VSnSe₄, two-dimensional structure, -2% in-plane uniaxial strain perpendicular to the shortest lattice vector by r²SCAN (remark: doubtful) → net magnetization 0.2 μB/atom
Fe₆TeSe₅ (space group R3), under 2 GPa pressure by RPBE → net magnetization 0.0 μB/atom
colquiriite-type LiCaNiF₆ by PBE+U → net magnetization 0.3 μB/atom
manganese disulfide (MnS₂) (space group Fd-3m), uniaxial [111] strain of +1.5% by GGA-PBE → net magnetization 1.0 μB/atom
α-HFeO₂, uniaxial [100] strain of +1.5% by r²SCAN+rVV10 → net magnetization 0.0 μB/atom
ScVSe2Te2 (space group P-6m2) by PBE+D3(BJ) → net magnetization 0.2 μB/atom
Ba₄Ni₉In₁₃ (space group P-6m2) by GGA-PBE → net magnetization 0.0 μB/atom
LaTiAl₂O₆ (space group I-42m), under 1.5 GPa pressure by SCAN → net magnetization 0.1 μB/atom
Fe2CoPd (space group P4/mmm) by rVV10 → net magnetization 1.9 μB/atom
ordered ReSe₁.₅Te₀.₅ (space group P3m1) by WC → net magnetization 0.0 μB/atom
TiCoCu2 (space group Pmmm), +1.5% uniaxial strain along [100], other dimensions held by WC → net magnetization 0.1 μB/atom
Fe₂Pt (space group R32) by GGA-PBEsol → net magnetization 1.9 μB/atom
La₂TiBiO₆ (space group R3), under 2 GPa pressure by r²SCAN → net magnetization 0.1 μB/atom
BaNi₂N₂O₈ (space group R-3) by PW91 → net magnetization 0.0 μB/atom
MgCrF₄ (space group Cmmm) by GGA-PBE → net magnetization 0.7 μB/atom
Sr₂RuSnO₆ (space group I4/m), -0.5% biaxial strain parallel to (100) by BLYP (remark: not the ground state) → net magnetization 0.2 μB/atom
NiO (space group Fm-3m) by GGA-PBEsol (remark: not the ground state) → net magnetization 0.8 μB/atom
β-manganese dioxide, under 5 GPa pressure by GGA-PBE → net magnetization 1.0 μB/atom
Co₂ZrO₅ (space group Cmcm) by r²SCAN → net magnetization 0.0 μB/atom
orthorhombic perovskite lanthanum chromite, ↑↓↑↓ spin stacking of (010) planes by GGA-PBE → net magnetization 0.0 μB/atom
BaTi2Sb2S (space group P4/mmm) by GGA-PBE → net magnetization 0.3 μB/atom
fcc nickel by DFT-LDA → net magnetization 0.6 μB/atom; vs lab value: saturation moment per atom = 0.604 μB (fcc)
Na₂Mn₂Sb₂O₇ (space group P-3m1) by PBE+U → net magnetization 0.6 μB/atom
FeMn₂CSn (space group P4/mmm) by GGA-PBEsol → net magnetization 0.7 μB/atom
VZr2N3 (space group I4/mmm), on the lattice of HfZr2N3 by GGA-PBE → net magnetization 0.3 μB/atom
tetrataenite (NiFe) by WC → net magnetization 1.6 μB/atom; vs lab value: Fe0.5Ni0.5 (alloy, Fm-3m): saturation moment per atom = 1.65 μB (magnetisation)
K2CuMnF6 (space group Fm-3m) by GGA-PBEsol → net magnetization 0.4 μB/atom
ordered Ta₀.₅Nb₀.₅Co₂ (space group R-3m), +1.5% biaxial strain parallel to (0001) by GGA-PBEsol → net magnetization 0.2 μB/atom
BaEuGe₄P₄ (space group P4₂mc) by PBE+U → net magnetization 0.7 μB/atom
Pb₂SbVO₆ (space group Pmm2) by GGA-PBEsol → net magnetization 0.1 μB/atom
SrMnOTe (space group Cmcm) by GGA-PBE → net magnetization 0.9 μB/atom
Co₂Pt₂PdNi (space group C2/m), under 3 GPa pressure by DFT-LDA → net magnetization 0.9 μB/atom